DFT results

| compound | symmetry | system | theory | remark | result | lab value |
|---|---|---|---|---|---|---|
| Li3CeBi2 | P-3m1 | - | PBEsol+SOC | - | net magnetization 0.15 μ_B/atom | - |
| BeZnSnSiP4 | I-4 | - | PBEsol+D3(BJ) | - | electron effective mass 0.30 m_0 | - |
| LaInS2 | R-3m | - | HSE06 | without LO-TO splitting | highest-frequency Γ mode without LO–TO splitting 239 cm-1 | - |
| ordered SnZnSTe0.5Se0.5 | Pm | - | LDA | without LO-TO splitting | highest-frequency Γ mode without LO–TO splitting 268 cm-1 | - |
| Sr2Zn2Al | Immm | - | HSE06 | - | lowest optical phonon frequency at Γ (imaginary shown as negative) 80.66 cm-1 | - |
| CsLaLuF7 | Amm2 | - | SevenNet-0 (machine-learned potential) | - | Voigt–Reuss–Hill shear modulus 20.89 GPa; E_VRH 55.29 GPa; Hill-averaged Poisson ratio 0.323; v_L (polycrystal) 3.999 km/s; isotropic aggregate V_S 2.043 km/s; θ_D from the mean sound velocity 254.3 K | - |
| Al2STeSe | Cc | - | r2SCAN | - | highest Γ-point phonon frequency of the simulation cell 479.6 cm-1; mixing energy relative to Al2SSe2 and Al2STe2 in the Imm2 structure 10.43 meV atom⁻¹ | - |
| SrPb3S4 | Cmmm | - | PBEsol | - | lowest optical phonon frequency at Γ (imaginary shown as negative) 43.86 cm-1 | - |
| BaCo2Ge2 | I4/mmm | fixed CaCo2Ge2 cell | PBEsol | - | lowest optical phonon frequency at Γ (imaginary shown as negative) 154.6 cm-1 | - |
| chalcopyrite zinc silicon nitride | - | pressurized to 1.5 GPa | DD-RSH-CAM | - | calculated bandgap 5.36 eV | - |
| ordered AlP0.5As0.5 | R-3m | +2.4% (0001) biaxial strain | PBEsol | - | lowest optical phonon frequency at Γ (imaginary shown as negative) 79.21 cm-1 | - |
| Zr2Fe2Al | C2/m | - | HSE06 | - | atomic volume 16.0 Å^3/atom | - |
| ordered Mg0.5Hg0.5Te | P3m1 | - | MS-PBEl | doubtful: the gap is so narrow that the bands may be inverted | directional harmonic mean hole mass ⟨1/m_h*⟩⁻¹ 0.082 m_0 | - |
| ZnHg5Se4Te2 | P3m1 | - | r²SCAN+SOC | doubtful: the gap is so narrow that the bands may be crossed or inverted | calculated min. direct gap 0.078 eV | - |
| ordered ReS0.5Se1.5 | P-3m1 | - | r²SCAN+rVV10 | - | E_f -0.12 eV per atom | - |
| Nb4Co | Fmmm | - | PET-OMat-S (machine-learned potential) | - | Voigt–Reuss–Hill shear modulus 41.38 GPa; E_VRH 115.2 GPa; Hill-averaged Poisson ratio 0.393; v_L (polycrystal) 5.232 km/s; isotropic aggregate V_S 2.201 km/s; θ_D from the mean sound velocity 289.7 K | - |
| BaTl2Se4 | Cccm | - | PBEsol | without LO-TO splitting | highest-frequency Γ mode without LO–TO splitting 200 cm-1 | - |
| RhCu2Al | F-43m | - | HSE06 | - | lowest optical phonon frequency at Γ (imaginary shown as negative) 158.2 cm-1 | - |
| ordered Sn0.375Si0.625 | P-43m | - | MS1 | - | E_f 0.19 eV per atom | - |
| CuCl3 | C2/m | - | HSE06+D3(BJ) | not the ground state | atomic volume 21.5 Å^3/atom | - |
| altaite (lead telluride) | - | - | r²SCAN+SOC | - | atomic volume 34.7 Å^3/atom | volume = 33.73 Å³/atom (diffraction) |
| rubidium hexafluoroantimonate | R-3 | - | r2SCAN | - | atomic volume 23.6 Å^3/atom | - |
| Cd2PbSTe2 | P3m1 | - | PET-OMat-S (machine-learned potential) | - | E_f -0.39 eV per atom | - |
| Co2IrAl3 | P4/mmm | - | PBEsol | - | E_f -0.72 eV per atom | - |